First-principles data

r²SCAN run on orthorhombic YInO₃, (010) in-plane biaxial strain of -0.8% finished: static ε_r = 25.2 [expt.: unstrained YInO3 (P63cm): static permittivity 10 (295 K, impedance spectroscopy)]
GGA-PBEsol run on Ga2AlP2Bi [Imm2] finished: volume per atom = 23.4 Å³ per atom
HSE run on ZnAl₂GeN₄ [I-42m] finished: theoretical direct band gap = 4.244 eV
r²SCAN run on Co-Ti compound CoTi [P4/mmm], with the lattice vectors of CoMn (remark: doubtful) finished: density of electronic states g(E) within roughly 0.4 eV on either side of the Fermi level = 1.274 states/eV per atom, electron spin polarization in an energy window around E_F = -26.02 %
LDA run on In₄Se₃S [R3m], biaxially strained by +2% in the (0001) plane, cell otherwise fixed finished: strain energy per atom = 6.492 meV per atom, half-trace of the in-plane stress tensor (compression negative) = 1.826 GPa
HSE06+D3(BJ) run on Sc₂SiGeSe₆ [R3], (0001) in-plane biaxial strain of -3% finished: volume per atom = 22.2 Å³ per atom
r²SCAN run on IrNiSi [P42/mmc] finished: density of electronic states g(E) within roughly 0.2 eV on either side of the Fermi level = 0.416 states/eV per atom, directionally averaged bare plasma frequency = 6.172 eV, basal-plane Drude plasma energy ħω_p = 6.496 eV, Drude plasma frequency for light polarized along c = 5.467 eV, direction-averaged ρλ = 10.40 10⁻¹⁶ Ω m², ρλ figure of merit for basal-plane transport = 9.575 10⁻¹⁶ Ω m²
r²SCAN run on RbGaBr3 [C2/m] finished: formation energy = -1.52 eV per atom